formula  symmetry  experimental value  theory  result
BaTi₃Sb₄  Fmmm  -  r2SCAN+rVV10  formation energy -0.8 eV per atom
TiBeGa  P6₃/mmc  -  r²SCAN  volume 13 Å³ per atom
Y₇Ir₆  R-3m  -  r²SCAN  bulk modulus 121 GPa
orthorhombic magnesium germanium nitride  Pna2₁  MgGeN2 (Pna21): band gap 4.28 eV (film, optical transmittance)  HSE  calculated band gap 4.2 eV